Q: What does r2SCAN+D3(BJ)-ATM give for As incorporated on the Se sublattice (site 2 of 4) in Ga₃In₅Se₄Te₄ (#156) (substituted fraction x = 1/12) (remark: doubtful: it includes the strain energy of another functional's geometry)?
A: The energy of substitution is 1.22 eV.

Q: What does r2SCAN+rVV10 give for a free-standing 2D crystal of SeSn (#11) (N = 2 layers) (remark: doubtful: the cells may differ in a second way, such as a distortion that only some of them made, so their differences needn't come from the stated change)?
A: The IP is 4.64 eV.
In experiments on SeSn (orthorhombic (GeS-type, Pnma)), the ionisation energy is 4.92 eV ((100) face, XPS secondary cut-off).

Task: estimate the HSE06 result for the (11-20) surface of La2Sc3 (R-3m) (6.8 Å film).
Answer: electron work function 2.98 eV

Q: What does HSE06 give for a (100)-oriented surface of CaFeGe₂Mn (#119) (film thickness 5.8 Å)?
A: The calculated energy band gap is 0.00 eV.

Task: estimate the MACE-MPA-0 (machine-learned potential) result for a neutral O interstitial defect in Au₃Ba₂CaSn₄ (#115) (30 atoms per supercell, pure elements as reference).
Answer: E_f -3.32 eV

Q: What does r2SCAN+D3(BJ)-ATM give for Ra substituting for K (site 2 of 2) in K2NaSbCl6 (R3) (1 in 8)?
A: The energy of substitution is -0.53 eV.

Q: What does PBEsol+DMFT give for a (111)-oriented surface of CNi₆Zn₂ (#225) (film thickness 8.3 Å)?
A: The highest long-lived on-site d-electron moment in the paramagnetic (PM) phase is 0.084 Bohr magnetons, the largest unscreened (instantaneous) d-shell local moment is 1.004 Bohr magnetons and the effective mass enhancement is 1.351.

Task: estimate the SevenNet-0 (machine-learned potential) result for AsBNb₂ (#194).
Answer: Voigt–Reuss–Hill shear modulus 45.64 GPa, Young's modulus E in the Hill approximation 126.9 GPa, second-order elastic constant C11 243.5 GPa, second-order elastic constant C12 180.2 GPa, second-order elastic constant C13 153.1 GPa and second-order elastic constant C33 280.3 GPa

Q: What does HSE06 give for a neutral H interstitial defect in Ir₂RuY₄ (#166) (28 atoms/cell)?
A: The DOS within ~0.4 eV of E_F is 0.416 states/eV per atom.

Q: What does PBEsol give for Mg incorporated on the Cu sublattice (next to 3 Ag and 9 Cu) in AgCo₂Cu (#156) (11.1% Mg doping)?
A: The DOS within ~0.4 eV of E_F is 0.777 states/eV per atom, the spin polarisation near the Fermi level is -54.77 %, the net magnetic moment of the simulation cell (spin only) is 29.2 Bohr magnetons and the maximum local spin moment is 1.715 Bohr magnetons.

Q: What does HSE06 give for a (100)-oriented surface of Mn₃Si (#59) (film thickness 4.1 Å)?
A: The DOS within ~0.2 eV of E_F is 0.403 states/eV per atom, the spin polarisation near the Fermi level is -15.61 % and the maximum local spin moment is 3.752 Bohr magnetons.

Q: What does N12 give for Ag incorporated on the Si sublattice (site 2 of 2) in O₂Si (#9) (substituted fraction x = 1/12) (remark: doubtful: it includes the strain energy of another functional's geometry)?
A: The energy of substitution is 13.05 eV.

Task: estimate the PBEsol result for Ag₂CuInSe₄ (#121).
Answer: lowest Γ-point phonon frequency excluding acoustic modes (imaginary reported as negative) 45.79 cm^-1

Task: estimate the HSE06 result for Cu₄Ir₃Pt (#12).
Answer: DOS within ~0.4 eV of E_F 0.775 states/eV per atom, Voigt–Reuss–Hill shear modulus 66.52 GPa, Young's modulus E in the Hill approximation 182.2 GPa and Poisson's ratio (Voigt–Reuss–Hill average) 0.370

Task: estimate the PBEsol result for a (100)-oriented surface of Cu₅Pt₄ (#139) (film thickness 15.8 Å).
Answer: calculated energy band gap 0.00 eV

Q: What does LDA give for AlGaIn₃P₅ (#20)?
A: The calculated energy band gap is 0.95 eV.

Task: estimate the optPBE-vdW result for the (0001) surface of VW8Mo4 (R-3m) (11.7 Å film).
Answer: electron work function 4.19 eV

Task: estimate the PBEsol result for Al₂MoRh₃ (#123).
Answer: heat of formation -0.76 eV/atom

Task: estimate the PBEsol result for a (100)-oriented surface of LaPdSb₂ (#129) (film thickness 4.5 Å).
Answer: mean nearest-neighbour distance 2.760 Å, extent of the slab's atomic coordinates along the surface normal 3.348 Å and closest atom–atom distance 2.629 Å

Q: What does r²SCAN give for CuSbSn (#216)?
A: The atomic volume is 23.0 Å3/atom.

Task: estimate the OFR2 result for In substituting for Sn in Au5Sn (R32) (1 in 4).
Answer: DOS within ~0.4 eV of E_F 0.285 states/eV per atom

Task: estimate the r²SCAN result for AgPt (#166).
Answer: atomic volume 16.0 Å3/atom

Q: What does HSE06 give for Pt incorporated on the Cu sublattice in Ag₅Cu (#164) (substituted fraction x = 1/4)?
A: The DOS within ~0.4 eV of E_F is 0.223 states/eV per atom.

Q: What does PBEsol+D3 give for Ga incorporated on the Ge sublattice (6-fold site) in Al₆Ge₅ (#167) (substituted fraction x = 1/30) (remark: doubtful: it includes the strain energy of another functional's geometry)?
A: The energy of substitution is 0.33 eV.

Task: estimate the PBEsol result for a neutral vacancy on the S sublattice in GaInSSe (#31) (32 atoms/cell).
Answer: calculated largest gap near E_F 0.497 eV and calculated HOMO-LUMO gap 0.497 eV

Q: What does r²SCAN give for AsGa₆P₅ (#3)?
A: The lattice parameter along the a axis is 5.484 Å, the b is 5.485 Å and the cell parameter along the c axis is 8.667 Å.

Q: What does HSE06 give for ClI₂InPb (#63)?
A: The calculated energy band gap is 2.76 eV.

Q: What does r²SCAN give for a neutral vacancy on the Hf sublattice in CrHfN₃Ti (#156) (24 atoms/cell) (remark: not the ground state; doubtful)?
A: The net magnetic moment of the simulation cell (spin only) is 10.78 Bohr magnetons.

Q: What does SevenNet-0 (machine-learned potential) give for a (001)-oriented surface of Hf₂IrPd (#12) (film thickness 6.6 Å)?
A: The surface energy is 1.45 J/m2.

Task: estimate the PBEsol result for NaSr4Ta3O12 (Im-3m).
Answer: average electron effective mass 0.72 m_0

Q: What does PBEsol give for a neutral vacancy on the Co sublattice (8-fold site) in Co₃Fe₄Ni (#47) (32 atoms/cell)?
A: The DOS within ~0.4 eV of E_F is 0.946 states/eV per atom, the spin polarisation near the Fermi level is -66.15 %, the net magnetic moment of the simulation cell (spin only) is 65.2 Bohr magnetons and the maximum local spin moment is 2.789 Bohr magnetons.

Task: estimate the r²SCAN result for a (010)-oriented surface of ClO₃SeSm (#62) (film thickness 7.1 Å).
Answer: maximum local spin moment 4.864 Bohr magnetons